Q: What does HSEsol give for CaPd4In2Sn (R-3m)?
A: The density of states within about 0.4 eV of the Fermi level is 0.266 states/eV per atom.

Q: What does HSE06 hybrid DFT give for monoclinic La2Ru2Ir2As3P (C2)?
A: The volume is 18.7 Å³/atom.

Task: estimate the DFT-LDA result for a neutral Cu vacancy defect (site 1 of 2) in tetragonal AgCu2BiF8 (I-4) (calculated in a cell of 24 atoms) (remark: doubtful).
Answer: net spin moment of the cell 0.161 μB and largest spin moment on one atom 0.545 μB

Q: What does PET-MAD-S 1.6 (machine-learned potential) give for hexagonal BaAg2Ga3 (P6/mmm)?
A: The volume is 21.5 Å³/atom.

Q: What does HSE12s give for the (100) orthorhombic AlB2PAs2 surface (Imm2) (5.3 Å thin film)?
A: The computed band gap is 0.15 eV.

Q: What does r2SCAN meta-GGA give for SmBiO2Br2 (P4mm)?
A: The net magnetic moment is 0.83 μB/atom.

Task: estimate the PBEsol+DMFT result for monoclinic K2Rh2SeS3 (Cm).
Answer: computed band gap 1.36 eV

Q: What does MACE-MPA-0 (machine-learned potential) give for monoclinic K2TeBr4I2 (C2/m)?
A: The shear modulus (Hill average) is 2.41 GPa, the Young's modulus (Hill average) is 6.48 GPa, the Poisson's ratio (Hill average) is 0.345, the longitudinal speed of sound in a polycrystal is 1.714 km/s, the transverse speed of sound in a polycrystal is 0.833 km/s and the elastic Debye temperature is 80.55 K.

Task: estimate the r2SCAN meta-GGA result for Ag incorporated on the Cu sublattice in cubic LaNi4Cu (F-43m) (1-in-4 replacement).
Answer: substitution energy -0.16 eV

Q: What does HSE06+D3 give for an ultrathin sheet of monoclinic TiSn3S3Se5 (Pm) (1 layer thick)?
A: The computed band gap is 0.89 eV.

Q: What does HSE06 hybrid DFT give for the (010) cubic palladium diselenide surface (Pa-3) (15.0 Å thin film)?
A: The computed band gap is 0.00 eV.
In experiments on bulk PdSe2 (layered pentagonal, Pbca), the band gap is 0.49 eV (300 K, photoconductor spectral response).

Q: What does r²SCAN+D3(BJ) give for NbSe2Cl2 (P-1)?
A: The volume is 23.7 Å³/atom.
Experimentally, it has a volume of 23.68 Å³/atom (diffraction).

Task: estimate the DFT-LDA result for As substituting for Te (site 2 of 3) in Pb2SeTe (Pm) (1 in 6) (remark: doubtful: it includes the strain energy of another functional's geometry).
Answer: substitution energy 0.93 eV

Task: estimate the DFT (PBEsol) result for the (100) tetragonal Zn3SSe2 surface (I-4m2) (7.8 Å thin film).
Answer: surface energy 0.43 J/m2

Q: What does SevenNet-0 (machine-learned potential) give for the (010) surface of VRuO3 (P-1) (12.7 Å film)?
A: The surface energy is 1.76 J/m2.

Task: estimate the r²SCAN+rVV10 result for tetragonal Na4UO5 (I4/m).
Answer: volume 12.7 Å³/atom

Q: What does r2SCAN meta-GGA give for the (10-10) surface of Mn2Co3Ge (P-3m1) (10.4 Å film)?
A: The net magnetic moment is 1.66 μB/atom.

Q: What does HSE06 hybrid DFT give for monoclinic VTaO4 (P2/c)?
A: The computed gap between filled and empty levels is 2.553 eV and the largest spin moment on one atom is 1.665 μB.

Q: What does DFT (PBEsol) give for the (11-20) surface of NaAg2TlSe2 (P-3m1) (4.5 Å film)?
A: The computed smallest direct gap is 1.266 eV.

Task: estimate the r2SCAN meta-GGA result for the (100) orthorhombic ZrIrP surface (Pnma) (9.7 Å thin film).
Answer: density of states within about 0.2 eV of the Fermi level 0.342 states/eV per atom

Q: What does r2SCAN meta-GGA give for a (100) film of SrCuO2 (about 9 Å thick, with Zn for the outermost Cu)?
A: The density of states within about 0.2 eV of the Fermi level is 0.246 states/eV per atom and the largest spin moment on one atom is 0.132 μB.

Q: What does TM give for Zr incorporated on the Ba sublattice in tetragonal Ba4BiSe2 (I41/amd) (1-in-16 replacement) (remark: doubtful: it includes the strain energy of another functional's geometry)?
A: The substitution energy is 2.98 eV.

Task: estimate the r²SCAN+D3(BJ)-ATM+SOC result for Cl incorporated on the Te sublattice in WC-type zirconium monotelluride (1-in-18 replacement) (remark: doubtful: it includes the strain energy of another functional's geometry).
Answer: substitution energy 0.62 eV

Task: estimate the HSE12s result for the (100) monoclinic Mo2Rh2Pt5 surface (C2/m) (8.2 Å thin film) (remark: doubtful: the k-mesh, or the interpolation on it, may be too coarse).
Answer: density of states within about 0.2 eV of the Fermi level 0.620 states/eV per atom